Computed values

crystal	symmetry	system	measured	theory	remark	result
HfPdAgAl	F-43m	Ge-on-Al substitution, substitution level 1/8	-	PET-MAD-S 1.6 (machine-learned potential)	-	substitution energy 0.79 eV
HfCl2	Cm	-	-	MACE-MPA-0+D3(BJ) (machine-learned potential)	doubtful: it relaxed to a cell whose proportions differ from the given one's by over 8%	volume 22.4 Å³/atom
Ru2FeAl	R-3m	Hf-on-Fe substitution, substitution level 1/8	-	r2SCAN	-	density of states within about 0.4 eV of the Fermi level 0.540 states/eV per atom; spin polarisation near the Fermi level 3.89 %; net spin moment of the cell 3.464 μB; largest spin moment on one atom 3.044 μB
Ga2AlB2As5	Cm	Te-on-B substitution (site 1 of 2), substitution level 1/12	-	PBEsol	-	computed gap between filled and empty levels 0.000 eV
PdAuBi6(11-20) surface	R-3	t_film = 10.5 Å	-	r2SCAN	-	work function 4.09 eV
SnS	I4/m	-	SnS (Pnma): band gap = 1.1 eV	PBEsol	-	computed band gap 0.68 eV
Cd10SSe5Te4	P1	neutral Cu interstitial defect, 40-atom supercell, referenced to the pure elements	-	optB88-vdW	doubtful: it includes the strain energy of another functional's geometry	formation energy 1.80 eV
Cd2ZnS3	Cm	-	-	HSE06	-	median energy of the optical transitions 6.848 eV
Ti2MnIn(110) surface	P4/mmm	t_film = 8.5 Å	-	r2SCAN-L	-	work function 4.41 eV
FeAsSe	P21/c	(010) surface, 8.7 Å film	bulk FeAsSe (arsenopyrite type, P21/c): band gap = 0.6 eV (ceramic, thermal gap, from data at 600-900 K, resistivity versus temperature)	r2SCAN+rVV10	-	computed band gap 0.00 eV
Cs2Pb2STe2	C2/m	neutral Cs vacancy, 28-atom supercell, referenced to the pure elements	-	PBEsol	-	formation energy 2.31 eV
VPd3	Pm-3m	Pb-on-vanadium substitution, substitution level 1/8	-	HSE06	not the ground state; doubtful: the run may have ended in a false, metastable or unconverged electronic or spin state	density of states within about 0.4 eV of the Fermi level 0.422 states/eV per atom; spin polarisation near the Fermi level 24.30 %; net spin moment of the cell 12.43 μB; largest spin moment on one atom 2.042 μB
A15 Ta3Au	-	Nb-on-Au substitution, 6.25% Nb-doped	-	PBEsol	-	density of states within about 0.4 eV of the Fermi level 1.044 states/eV per atom
beta′-MoO3	-	Na-on-Mo substitution (6-fold site), substitution level 1/8	undoped MoO3 (orthorhombic alpha-MoO3, Pnma): band gap = 3.2 eV	PBEsol0	-	computed widest gap near the Fermi level 2.924 eV; computed gap between filled and empty levels 2.924 eV; net spin moment of the cell 5 μB; largest spin moment on one atom 1.429 μB
palmierite-type Sr3V2O8	-	Ga-on-vanadium substitution, substitution level 1/4	-	PBEsol	-	net spin moment of the cell 2 μB; largest spin moment on one atom 0.445 μB
BaPb2I6	R-3m	neutral Ba vacancy, 36 atoms per supercell	-	HSEsol	-	computed widest gap near the Fermi level 2.437 eV; computed gap between filled and empty levels 0.000 eV; net spin moment of the cell 2 μB; largest spin moment on one atom 0.272 μB
Ni2AgCuAl4	Pmm2	-	-	r2SCAN	-	lattice constant a 3.785 Å; lattice constant b 3.796 Å; lattice constant c 7.465 Å; density 6.143 g/cm³; mean distance to the nearest neighbour 2.498 Å; mean distance from Ni to its 12 nearest neighbours 2.618 Å
CdZn3S2Se2	P-4m2	neutral Zn vacancy (next to 4 Se), 32 atoms per supercell	-	r2SCAN	-	mean outward shift of the defect site's first shell of neighbours -0.108 Å; largest shift of a host atom 0.112 Å
Zr6MnBi2	P-62m	-	-	WC	-	density of states within about 0.4 eV of the Fermi level 0.956 states/eV per atom; spin polarisation near the Fermi level -0.08 %; largest spin moment on one atom 0.777 μB
Mn3Si	Pmmn	-	-	PET-OMat-S (machine-learned potential)	-	bulk modulus 126 GPa
Y4InS2	P2_1/m	Ge-on-In substitution, substitution level 1/4	-	PBEsol	-	density of states within about 0.4 eV of the Fermi level 0.632 states/eV per atom
TaAs	I41md	Ag substituting for Ta, 1 in 18	-	optPBE-vdW	-	substitution energy 3.06 eV
Ca2RhPt3	R-3m	neutral Pt vacancy, 24-atom cell	-	PBEsol	-	density of states within about 0.4 eV of the Fermi level 0.529 states/eV per atom
PdCuZnAl	P4mm	-	-	HISS	-	density of states within about 0.2 eV of the Fermi level 0.215 states/eV per atom; mean Fermi velocity 12.77 10⁵ m/s